DFT results

DFT (PBE) run on tetragonal LiBeBN2 (P4_2/m) finished: net magnetic moment μ = 0.00 μB per atom
r2SCAN+U run on MnFeO2 (C2/m), gap: own, wavelength: 589, thickness: 500 finished: calculated absorption onset relative to the band gap = 1.46 eV, calculated Kane energy at the minimum direct band gap = 0.00 eV, n(589 nm) = 2.31, 589 nm birefringence = 0.036
DFT (r2SCAN) run on cubic Li2BaSrH6 (lithium barium strontium hydride) (Fm-3m) finished: formation energy from the elements = -0.61 eV per atom
r2SCAN+rVV10 run on monoclinic CsAgHgO2 (cesium silver mercury oxide) (C2/c), nonmagnetic calculation finished: cell volume per atom = 22.4 Å^3/atom
DFT (r2SCAN) run on rhombohedral La2NiPtO6 (lanthanum nickel platinum oxide) (R-3) finished: net magnetic moment μ = 0.00 μB per atom
r2SCAN+U run on tetragonal K5Co2Fe3O10 (potassium cobalt iron oxide) (I-4) finished: net magnetic moment μ = 0.10 μB per atom
DFT (r2SCAN) run on trigonal Re3C (rhenium carbide) (P-3m1) finished: cell volume per atom = 12.3 Å^3/atom
r2SCAN+rVV10 run on La6OsI10 (P-1) finished: formation energy from the elements = -1.52 eV per atom
DFT (PBE) run on μ-Nb7Ni6 finished: formation energy from the elements = -0.23 eV per atom
r2SCAN+rVV10 run on monoclinic Ba2BiTe (barium bismuth telluride) (C2/m) finished: crystal density = 5.99 g/cc, cohesive energy per atom = 3.94 eV per atom, N(EF) = 0.039 per eV per atom
r2SCAN+U run on monoclinic NaV2O5 (sodium vanadium oxide) (C2/m) finished: calculated lowest direct bandgap = 1.10 eV [expt.: NaV2O5 (Pmmn): optical gap 0.9 eV (single crystal, 300 K, ellipsometry)]
r2SCAN+rVV10 run on orthorhombic C4N4Se (Cmcm) finished: net magnetic moment μ = 0.00 μB per atom
LAK run on trigonal ordered Sr0.5Ca2.5P2 (P-3m1) finished: cell volume per atom = 27.8 Å^3/atom
DFT (r2SCAN) run on orthorhombic Mo2SiB2 (Cmcm) finished: calculated bandgap = 0.00 eV
DFT (PBEsol) run on ScBeCF (R-3m) finished: formation energy from the elements = -1.67 eV per atom
DFT (r2SCAN) run on Li2AuB2 (P-6m2) finished: crystal density = 6.75 g/cc, formation energy with respect to competing phases = 123 meV/atom, cohesive energy per atom = 4.05 eV per atom, N(EF) = 0.17 per eV per atom
DFT (r2SCAN) run on monoclinic Mg2WN3 (magnesium tungsten nitride) (C2/c) finished: crystal density = 6.44 g/cc, formation energy with respect to competing phases = 137 meV/atom, cohesive energy per atom = 5.23 eV per atom, N(EF) = 0.07 per eV per atom
r2SCAN+rVV10 run on BaCu2SiSe4 (I222) finished: crystal density = 5.09 g/cc, formation energy with respect to competing phases = 52 meV/atom, cohesive energy per atom = 4.14 eV per atom [expt.: BaCu2SiSe4 (trigonal): density 5.281 g/cm³ (single crystal, calculated from X-ray cell)]
DFT (r2SCAN) run on hexagonal Hf2Ni3Si (hafnium nickel silicide) (P6_3/mmc) finished: net magnetic moment μ = 0.00 μB per atom
r2SCAN+U run on monoclinic MnVF7 (manganese vanadium fluoride) (C2/m) finished: cell volume per atom = 14.1 Å^3/atom
r2SCAN+rVV10 run on tetragonal ThMn2Si2 (thorium manganese silicide) (I4/mmm) finished: crystal density = 7.57 g/cc, formation energy with respect to competing phases = -106 meV/atom, cohesive energy per atom = 5.23 eV per atom, N(EF) = 0.37 per eV per atom
r2SCAN+U run on rhombohedral nickel aluminate (R3m) finished: formation energy from the elements = -2.73 eV per atom [expt.: NiAl2O4 (Fd-3m): formation enthalpy -2.8367 eV/atom (298 K)]
r2SCAN+D4 run on orthorhombic ammonia borane (Cmc2_1) finished: calculated bandgap = 6.53 eV
r2SCAN+U run on Na2NiIO6 (P1) (remark: the magnetic order is undecided) finished: maximum local moment m_max = 1.04 Bohr magnetons, saturation magnetisation μ_0M_s = 0.10 T, energy advantage of parallel spin alignment over the best alternative arrangement = 0.0 meV per magnetic atom
DFT (r2SCAN) run on monoclinic thallium molybdate (C2) finished: crystal density = 6.91 g/cc, formation energy with respect to competing phases = -85 meV/atom, cohesive energy per atom = 4.70 eV per atom
DFT (PBE) run on tetragonal BaWSiN4 (I-4) finished: calculated lowest direct bandgap = 2.91 eV
r2SCAN+rVV10 run on monoclinic CuHg2AsS4 (Cm) finished: crystal density = 6.18 g/cc, cohesive energy per atom = 2.82 eV per atom
r2SCAN+rVV10 run on monoclinic Tl2SiO3 (C2/m) finished: crystal density = 7.63 g/cc, formation energy with respect to competing phases = 114 meV/atom, cohesive energy per atom = 4.85 eV per atom
DFT (PBE) run on LuNbCS (R3m) finished: formation energy from the elements = -1.08 eV per atom
DFT (PBE) run on cubic Cr2BS4 (Fd-3m) finished: formation energy from the elements = -0.49 eV per atom
hybrid DFT (HSE06) run on Na2AuBi (Cmcm) finished: calculated lowest direct bandgap = 0.68 eV
r2SCAN+U fit to orders, Monte Carlo run on monoclinic TiVF6 (titanium vanadium fluoride) (P2_1/c) finished: TC (energy-mapping method) = 33 K